First-principles data

Q: What does r2SCAN+rVV10 give for C44H32 (P-1)?
A: The average volume per atom is 9.3 A^3/atom.
Measurements on it find a volume of 9.82 Å³/atom (173 K, diffraction).

Q: What does r2SCAN give for BiSn3Au4 (Cmmm)?
A: The average volume per atom is 23.6 A^3/atom.

Q: What does r2SCAN+rVV10 give for PuNaCs2Cl6 (I4/m)?
A: The average volume per atom is 31.3 A^3/atom.

Task: estimate the r2SCAN+U result for V2F7 (P21).
Answer: average volume per atom 14.2 A^3/atom

Task: estimate the r2SCAN+rVV10 result for Na2SrPbCl6 (R3).
Answer: average volume per atom 27.8 A^3/atom

Task: estimate the r2SCAN+U result for FeVO4 (iron vanadate) (Pnc2).
Answer: average volume per atom 10.1 A^3/atom
Measurements on FeVO4 (Cmcm) find a volume of 11.86 Å³/atom (diffraction).

Q: What does r2SCAN+U give for Ru4Cu3O12 (Im-3)?
A: The average volume per atom is 10.5 A^3/atom.

Task: estimate the r2SCAN+rVV10 result for SnRaS3 (Pnma).
Answer: average volume per atom 25.6 A^3/atom

Q: What does r2SCAN give for CuKRbF6 (P312)?
A: The average volume per atom is 19.1 A^3/atom.

Q: What does r2SCAN give for ZnRhMg2 (Cmcm)?
A: The average volume per atom is 16.6 A^3/atom.

Q: What does r2SCAN+rVV10 give for Cu2Se (copper(I) selenide) (C2/m)?
A: The average volume per atom is 16.2 A^3/atom.
In the lab, Cu2Se (F-43m) shows a volume of 16.60 Å³/atom (diffraction).

Task: estimate the r2SCAN result for Ag5LaSr4 (P4/mmm).
Answer: average volume per atom 29.3 A^3/atom

Task: estimate the r2SCAN+U result for Mo2ScNa3O6 (C2/m).
Answer: average volume per atom 11.7 A^3/atom

Q: What does r2SCAN+rVV10 give for CaBaPI (R3m)?
A: The average volume per atom is 34.3 A^3/atom.

Task: estimate the r2SCAN+U result for Cu2MnTi3(PO4)6 (P1).
Answer: average volume per atom 12.2 A^3/atom

Q: What does r2SCAN give for AlZn3Ag4Ba2 (P-4m2)?
A: The average volume per atom is 23.3 A^3/atom.

Task: estimate the r2SCAN result for Eu2BN2I (R-3m).
Answer: average volume per atom 22.3 A^3/atom

Task: estimate the r2SCAN+rVV10 result for GaY3S (P21/m).
Answer: average volume per atom 25.5 A^3/atom

Task: estimate the r2SCAN result for AlIr5Y2B2 (P4/mbm).
Answer: average volume per atom 14.3 A^3/atom

Task: estimate the r2SCAN result for Y6ZnSi2 (Immm).
Answer: average volume per atom 25.9 A^3/atom

Q: What does r2SCAN give for MoCeSrN4 (P21/m)?
A: The average volume per atom is 17.1 A^3/atom.

Task: estimate the r2SCAN result for Be2MgCaH8 (P-3).
Answer: average volume per atom 9.3 A^3/atom

Q: What does r2SCAN give for Ga3Zn2Sr3 (Cmcm)?
A: The average volume per atom is 25.4 A^3/atom.

Task: estimate the r2SCAN+rVV10 result for C7H5N3OS (P21/c).
Answer: average volume per atom 10.9 A^3/atom

Q: What does r2SCAN give for Sr2YbPaO6 (R-3m)?
A: The average volume per atom is 16.3 A^3/atom.

Q: What does r2SCAN+rVV10 give for CsYCoS3 (Cmcm)?
A: The average volume per atom is 26.3 A^3/atom.

Task: estimate the r2SCAN result for ZnPtZr6 (I4/mmm).
Answer: average volume per atom 20.9 A^3/atom

Task: estimate the r2SCAN result for DyK3Si2O7 (P63/mcm).
Answer: average volume per atom 15.5 A^3/atom
Measurements on DyK3Si2O7 (P63/mcm) find a volume of 15.52 Å³/atom (diffraction).

Task: estimate the r2SCAN result for AuCu3Mg4 (P4/mmm).
Answer: average volume per atom 15.8 A^3/atom

Q: What does r2SCAN give for Sc2ZrSnB (P4/mmm)?
A: The average volume per atom is 19.9 A^3/atom.

Task: estimate the r2SCAN+rVV10 result for PdH2S4O14 (P21/c).
Answer: average volume per atom 12.0 A^3/atom

Q: What does r2SCAN give for Sc2Pd4In3 (P-3m1)?
A: The average volume per atom is 18.1 A^3/atom.